How well do first-principles methods describe Li3Au (Fm-3m)?

Volume. Calculations give 15.31 Å³/atom with r2SCAN meta-GGA, 14.99 Å³/atom with PET-OMAD-S (machine-learned potential), 15.03 Å³/atom with DFT (PBEsol), 14.14 Å³/atom with PBE+D3, 15.11 Å³/atom with PBE+D4, 14.19 Å³/atom with DFT-LDA, 15.17 Å³/atom with r²SCAN+SOC, 16.09 Å³/atom with RPBE, 15.82 Å³/atom with rMS-RPBEl, 15.61 Å³/atom with DFT (PBE), 15.64 Å³/atom with MACE-MPA-0 (machine-learned potential), 15.21 Å³/atom with MS2, 15.03 Å³/atom with WC and 14.84 Å³/atom with r²SCAN+D3(BJ)-ATM. Experiment gives 15.64 Å³/atom (diffraction).

Lattice constant a. Calculations give 6.319 Å with DFT (PBE), 6.101 Å with DFT-LDA, 6.256 Å with r2SCAN meta-GGA and 6.219 Å with DFT (PBEsol). Experiment gives 6.302 Å (Fe3Al type (D0_3)).